Simulation summary

| Compound | Symmetry | System | measured | Theory | Remark | Result |
|---|---|---|---|---|---|---|
| Hf6NO | R-3 | - | - | vdW-DF-cx | - | density of electronic states g(E) within roughly 0.2 eV on either side of the Fermi level 0.506 states/eV per atom |
| NiPt₆Co | P4/mmm | - | - | LDA | - | density of electronic states g(E) within roughly 0.2 eV on either side of the Fermi level 1.345 states/eV per atom; spin polarization near EF -30.27 %; maximum local spin moment 1.905 μB; E_MAE (easy axis > 0) 0.023 meV atom⁻¹; uniaxial magnetocrystalline anisotropy constant Ku (positive for easy axis) 0.272 MJ/m³; orbital moment m_orb of the most strongly magnetic element -0.023 μB |
| PtVSSe₃ | P3m1 | at the lattice parameters of TaPtSSe₃ | - | HSE06+D3(BJ) | - | density of electronic states g(E) within roughly 0.2 eV on either side of the Fermi level 0.175 states/eV per atom; spin polarization near EF 75.06 %; maximum local spin moment 1.270 μB |
| ZnRh₇ | Fm-3m | - | - | PBEsol | - | density of electronic states g(E) within roughly 0.2 eV on either side of the Fermi level 1.176 states/eV per atom; VRH shear modulus G 139.6 GPa; aggregate Young's modulus Y (VRH) 357.4 GPa; elastic stiffness coefficient c11 398.0 GPa; elastic stiffness coefficient c12 207.6 GPa; elastic stiffness coefficient c44 180.4 GPa |
| ordered In₀.₅Ga₀.₅P | Pmm2 | - | - | r²SCAN | - | density of electronic states g(E) within roughly 0.2 eV on either side of the Fermi level 0.352 states/eV per atom; average vF 10.40 10⁵ m/s |
| Zr2B3 | Cmcm | +2% uniaxial strain along [001] | - | r²SCAN+SOC | - | density of electronic states g(E) within roughly 0.2 eV on either side of the Fermi level 0.355 states/eV per atom |
| AgLaSe | P4/nmm | - | - | LDA | - | density of electronic states g(E) within roughly 0.2 eV on either side of the Fermi level 0.177 states/eV per atom |
| Co₃RuGe₃Si | R3 | - | - | MGGAC | - | density of electronic states g(E) within roughly 0.2 eV on either side of the Fermi level 0.168 states/eV per atom; spin polarization near EF 89.41 %; maximum local spin moment 1.090 μB |
| UPSe | P4/nmm | - | ordered moment 1.35 μB (for U, 4 K, neutron powder diffraction) | WC | - | density of electronic states g(E) within roughly 0.2 eV on either side of the Fermi level 1.899 states/eV per atom; spin polarization near EF 79.47 %; maximum local spin moment 1.835 μB |
| Ni₂CoSe₄ | C2/m | - | - | r²SCAN | - | density of electronic states g(E) within roughly 0.2 eV on either side of the Fermi level 0.579 states/eV per atom |
| Mn3Fe2Pt | P3m1 | - | - | revTPSS | not the ground state | density of electronic states g(E) within roughly 0.2 eV on either side of the Fermi level 1.039 states/eV per atom; spin polarization near EF -55.89 %; maximum local spin moment 3.496 μB |
| In₂Ni₄Au₃ | C2/m | (001) in-plane biaxial strain of -1% | - | HSE06 | - | density of electronic states g(E) within roughly 0.2 eV on either side of the Fermi level 0.274 states/eV per atom; ΔE vs. the undeformed cell 2.547 meV atom⁻¹; average in-plane stress (tensile positive) -2.745 GPa |
| RuTa₅ | Cmmm | [010]–[100] shear strain: +1.5% | - | r²SCAN | - | density of electronic states g(E) within roughly 0.2 eV on either side of the Fermi level 0.737 states/eV per atom; ΔE vs. the undeformed cell 0.715 meV atom⁻¹; shear stress σs 0.939 GPa |
| Pb3NiN2O | P4/mmm | - | - | LDA | - | density of electronic states g(E) within roughly 0.2 eV on either side of the Fermi level 0.610 states/eV per atom; maximum local spin moment 0.000 μB |
| SnAg₄La₅ | P4/mmm | at the lattice parameters of La₅Ag₄Al | - | PBEsol | - | density of electronic states g(E) within roughly 0.2 eV on either side of the Fermi level 1.062 states/eV per atom |
| PtCoMn₂ | P4/mmm | - | - | LDA | - | density of electronic states g(E) within roughly 0.2 eV on either side of the Fermi level 0.667 states/eV per atom; spin polarization near EF 54.34 %; maximum local spin moment 3.140 μB |